First-principles data

cubic RhAu3 in Pm-3m; SCAN+rVV10; electronic density of states near the Fermi level (within about 0.4 eV): 0.932 states/eV per atom; alloy formation energy referenced to the Fm-3m phases of gold and rhodium: 145.0 meV per atom
trigonal Au2CrO2 in P-3m1, (0001)-plane biaxial strain: +1%, cell clamped out of plane; LDA (remark: doubtful); electronic density of states near the Fermi level (within about 0.2 eV): 0.485 states/eV per atom
hexagonal SrPtZn in P6_3/mmc, fixed BaPtZn cell; HSE12 (remark: doubtful); electronic density of states near the Fermi level (within about 0.2 eV): 0.333 states/eV per atom
TiN in P-62m; r2SCAN; average volume per atom: 10.5 Å³/atom [observed: TiN (Fm-3m): volume 9.49 Å³/atom (diffraction)]
Y2S3 in Fddd; DD-RSH-CAM; theoretical band-gap energy: 3.31 eV [observed: Y2S3 (monoclinic, P21/m): band gap 2.58 eV]
cubic perovskite BaSiO3 in Pm-3m; optPBE-vdW; bulk modulus B0: 179 GPa
InGa6Sb7 in R3m; PET-OMAD-S (machine-learned potential); ΔHf: -0.11 eV atom⁻¹
tetragonal LaPbO2Br in I4mm; r2SCAN; relative permittivity εr (electronic contribution, averaged over directions): 4.514; directionally averaged long-wavelength refractive index: 2.125; ne − no: -0.105
rhombohedral SrRuZnH6 in R3m; WC; theoretical minimum direct band gap: 2.250 eV
rock-salt InN, +4.5% [110]/[001] shear strain; HSE06 (remark: without LO-TO splitting); highest phonon wavenumber at q = 0 (without LO–TO splitting): 280 cm-1 [observed: InN (F-43m): highest zone-centre phonon 457 cm⁻¹ (film, Raman scattering)]
rhombohedral CsSbBr6 in R-3, fixed CsSbCl6 cell; HSE06; theoretical minimum direct band gap: 2.227 eV
monoclinic MgCd5S6 in Cm, biaxially strained by -2.4% in the (010) plane; BEEF-vdW; energy relative to the unstrained structure: 8.106 meV per atom; average in-plane normal stress (+ tensile, − compressive): -1.908 GPa
cubic BaAsO3 in Fm-3m; SevenNet-l3i5 (machine-learned potential); average volume per atom: 13.7 Å³/atom
B2NAs in Pmn21, on the lattice of B2NP; WC; electronic density of states near the Fermi level (within about 0.2 eV): 0.052 states/eV per atom
trigonal WHfTiO6 in P312; HISS; largest single-site spin moment (m_max): 1.164 Bohr magnetons
monoclinic Mg3HfZr5 in Cm; PBEsol; bulk modulus B0: 72 GPa
orthorhombic HgZnS2 in Pna2_1; LDA; me*: 0.06 m₀
ZnO, biaxially strained by +1.6% in the (11-20) plane; r2SCAN; a-axis lattice constant: 3.264 angstrom; c lattice constant: 5.314 angstrom; calculated density: 5.607 g/cc; mean nearest-neighbor separation: 1.985 angstrom; shortest O–neighbor distance in the first coordination shell: 1.985 angstrom; maximum distance from O to its first-shell neighbors: 1.990 angstrom [observed: unstrained ZnO (P63mc): a = 3.252, c = 5.203 Å; unstrained ZnO (zincite, P63mc): density 5.6 g/cm³]
monoclinic Ag2Pd2Ni in P2/m; r2SCAN; electronic density of states near the Fermi level (within about 0.4 eV): 0.535 states/eV per atom; DOS spin polarization near EF: -34.85 %; largest single-site spin moment (m_max): 1.024 Bohr magnetons
rhombohedral Sc2PAs in R-3m; r2SCAN-L; average volume per atom: 19.5 Å³/atom
tetragonal Au3AgZn2 in P4/mmm; PBEsol; ΔHf: -0.18 eV atom⁻¹
trigonal YSc3In2N6 in P3m1, biaxially strained by +3% in the (10-10) plane; HSE06; minimum optical phonon frequency ω_min at the Γ point (imaginary modes negative): 63.11 cm-1
In2Ga2BN5 in R3m; TASK; theoretical band-gap energy: 1.15 eV
cubic Ba2SrNa in F-43m, fixed Ba2SrCa cell; HSE06; electronic density of states near the Fermi level (within about 0.2 eV): 1.244 states/eV per atom